First-principles data

1. LiTlZrF6 (lithium thallium zirconium fluoride) (P312), (0001) biaxial strain, ε = -1.5%: DFT (PBEsol) min. optical phonon freq. at Γ (imag. as negative) 48.57 cm⁻¹, average electronic part of the relative permittivity 2.409, zero-frequency electronic refractive index (directional average) 1.552, ne − no 0.032
2. MgNiO2 (I41/amd), +2% biaxial strain in the (001) plane: PBEsol+DMFT (remark: not the ground state) largest persistent d-electron local moment in the paramagnet 1.888 μ_B, largest instantaneous d-shell moment m_inst 1.916 μ_B
3. B3GaP2Sb2 (Cmm2): r2SCAN meta-GGA volume per atom 16.9 A^3/atom
4. Br2Cl6I3Sb (P-1), at 1.5 GPa: r2SCAN+D3(BJ) d_max from Br to its first coordination shell 2.498 Å, ΔV/V -10.92 %
5. CN2Ta3Zr3 (P3m1): PET-OMAD-S (machine-learned potential) volume per atom 14.5 A^3/atom
6. Cl6HgKNaPb (R3): WC calculated energy gap 2.04 eV
7. Cd4HgSe5 (cadmium mercury selenide) (I-4): DFT (PBEsol) min. optical phonon freq. at Γ (imag. as negative) 34.56 cm⁻¹, average κL at room temperature 2.330 W/mK, lattice thermal conductivity κ⊥ (normal to c) at room temperature 2.392 W/mK, average lattice thermal conductivity of the isotopically pure crystal at room temperature 2.346 W/mK
8. intermetallic BaSr3Zn4In4 (Pm): r2SCAN meta-GGA a-axis lattice constant 8.068 Å, lattice parameter b 4.860 Å, c 8.375 Å, mass per unit volume 5.670 g/cm3, mean NN distance 2.973 Å, β angle of the conventional unit cell 91.46 deg
9. PbSi4C5 (I-4m2): GFN1-xTB (tight binding) volume per atom 12.3 A^3/atom
10. intermetallic TaNb3Au2 (Amm2): HISS volume per atom 17.4 A^3/atom
11. Li4NI (R-3m): DFT (PBEsol) C33 68.71 GPa, C44 24.76 GPa, Poisson's ratio (Voigt–Reuss–Hill average) 0.239, isotropic aggregate VP 4.710 km/s, aggregate shear-wave velocity VS 2.758 km/s, Debye temperature from elastic constants 367.1 K
12. intermetallic Pt3Ni2Au (P4/mmm), at 2.5 GPa: DFT (PBEsol) net magnetization 0.36 μB per atom
13. AsOYZn (P4/nmm), at the lattice parameters of LaZnAsO: HSE06 hybrid DFT calculated min. direct gap 1.686 eV [expt.: unstrained AsOYZn (P4/nmm): band gap = 1.9 eV (optical)]
14. NaTlFe2Te4 (sodium thallium iron telluride) (C2): PET-OMat-S (machine-learned potential) (remark: doubtful: it relaxed to a cell whose proportions differ from the given one's by over 8%) min. optical phonon freq. at Γ (imag. as negative) 22.82 cm⁻¹
15. YPd2Al (P63/mmc), at 12 GPa: r2SCAN meta-GGA DOS near EF (about ±0.2 eV) 0.513 states/eV per atom
16. Br3Cl3Ge2Sr (Cm): DFT-LDA harmonic average of the effective mass of holes over crystal directions 1.217 m₀